When monoclinic ordered Ge0.25Si0.75O2 [C2, no. 5] is calculated with PBE0@PBE, the calculated lowest direct band-gap energy E_dir is 7.715 eV.
We ran DFT (PBE) on monoclinic ordered MnSe0.5Te0.5 [P2/m, no. 10] (+3% uniaxial strain parallel to [001]) and found that its magnetic moment per atom is 0.00 μ_B/atom.
We ran PET-OMat-S (machine-learned potential) on monoclinic ordered PbS0.25Se0.25Te0.5 [P2/m, no. 10] and found that its enthalpy of formation is -0.47 eV per atom.
When δ′-niobium nitride is calculated with DFT (PBEsol) (remark: without LO-TO splitting), the highest-frequency Γ mode without LO–TO splitting is 662 cm-1.
When tetragonal lead titanate ((001)-plane biaxial strain: -1.2%) is calculated with DFT (PBEsol), the (001) out-of-plane strain is 4.208 %.
When tetragonal ordered Cd0.5Hg0.5Se [P-4m2, no. 115] is calculated with DFT-LDA, the compression modulus is 62 GPa.
When In [R-3m] is calculated with DFT-LDA, the free-carrier plasma energy averaged over all directions is 10.87 eV, the basal-plane Drude plasma energy ħω_p is 10.66 eV, the free-carrier plasma energy in the c direction is 11.29 eV, the ⟨ρλ⟩ (orientational average) is 6.946 10⁻¹⁶ Ω m² and the (ρλ)_ab is 7.263 10⁻¹⁶ Ω m². Experiment gives In (I4/mmm) a plasma energy of 10.9 eV (unrestricted Drude plus two-Lorentz fit).
We ran DFT (PBEsol) on Al2PBr [P4/mmm] and found that its electronic density of states near the Fermi level (within about 0.2 eV) is 0.361 states/eV per atom and its average Fermi velocity is 9.136 10⁵ m/s.
We ran DFT (PBE) on CuPt-type In0.5Al0.5P (-4.5% biaxial strain parallel to (0001), zero out-of-plane strain) and found that its frequency of the lowest Γ-point optical mode (negative values denote imaginary frequencies) is 66.44 cm-1 and its orientationally averaged electronic relative permittivity εr,∞ is 9.144.
When rhombohedral NaAsSe2 [R-3m, no. 166] (same cell size and shape as AgAsSe2) is calculated with r2SCAN meta-GGA, the average nearest-neighbour interatomic distance is 2.735 angstrom and the ⟨d⟩ from the Na site to its 6 NNs is 2.872 angstrom.
We ran SCAN on Na3Sb [Pmm2] (remark: doubtful) and found that its electronic density of states near the Fermi level (within about 0.2 eV) is 0.217 states/eV per atom and its average Fermi velocity is 7.049 10⁵ m/s.
We ran PET-OMAD-S (machine-learned potential) on tetragonal ordered K0.5Li0.5HS [P-4m2, no. 115] (at 12 GPa) and found that its frequency of the lowest Γ-point optical mode (negative values denote imaginary frequencies) is -586.0 cm-1.
When orthorhombic InAgO [Cmme, no. 67] is calculated with SevenNet-l3i5 (machine-learned potential) (remark: doubtful: it relaxed to a cell whose proportions differ from the given one's by over 8%), the Hill-averaged shear modulus GH is 9.03 GPa and the VRH Young's modulus is 25.50 GPa.
We ran SCAN on cubic ScHg3C [Pm-3m, no. 221] and found that its electronic density of states near the Fermi level (within about 0.2 eV) is 0.483 states/eV per atom.
When orthorhombic ordered In0.5Al0.5P0.5Sb0.5 [Pmm2, no. 25] (+1.5% shear, axes [010] and [100]) is calculated with MACE-MPA-0 (machine-learned potential), the frequency of the lowest Γ-point optical mode (negative values denote imaginary frequencies) is 66.29 cm-1.
We ran AM05 on trigonal Cu2FeSSe2 [P3m1, no. 156] (+2% uniaxial strain parallel to [11-20]) and found that its electronic density of states near the Fermi level (within about 0.4 eV) is 0.528 states/eV per atom, its electron spin polarization in an energy window around EF is -14.28 % and its maximum site-projected spin moment is 2.609 μB.
When trigonal Y2O2Se (yttrium oxyselenide) [P-3m1, no. 164] is calculated with GW (G0W0@PBE), the calculated lowest direct band-gap energy E_dir is 3.674 eV.
We ran CHGNet 0.3.0 (machine-learned potential) on rhombohedral ordered PbSe0.25Te0.75 [R-3m, no. 166] ((0001)-plane biaxial strain: -2.4%) and found that its strain energy is 2.177 meV atom⁻¹ and its ⟨σ∥⟩ (tension positive) is -0.411 GPa.
We ran DFT (PBEsol) on orthorhombic CoAs (cobalt arsenide) [Cmc21, no. 36] and found that its enthalpy of formation is -0.34 eV per atom. Measurements on CoAs (Pnma) find a formation enthalpy of -40.6 kJ/mol, or -0.21 eV/atom (298.15 K).
When open-framework silicon (Si24) is calculated with DFT (PBEsol) (remark: doubtful: it includes the strain energy of another functional's geometry), the energy difference ΔE with respect to the C2/m phase is 21.90 meV atom⁻¹.
When trigonal Sn2GeSeTe2 [P3m1, no. 156] is calculated with DFT (PBE), the Hill-averaged shear modulus GH is 18.70 GPa, the VRH Young's modulus is 46.58 GPa, the elastic stiffness constant C11 is 75.64 GPa, the elastic stiffness constant C12 is 18.89 GPa and the elastic stiffness constant C13 is 19.08 GPa.
We ran WC on an ultrathin sheet of HfSeTe (in-plane strain: +6%, biaxial) and found that its calculated lowest direct band-gap energy E_dir is 0.913 eV.
When monoclinic Cd2HgF6 [C2/c, no. 15] is calculated with GLLB-SC, the calculated energy band gap is 4.69 eV.
We ran GLLB-SC on WMoTe4 [P-3m1] (+1.6% biaxial strain in the (0001) plane, other dimensions held) (remark: doubtful) and found that its hole effective mass (harmonic mean over directions) is 0.524 m_0.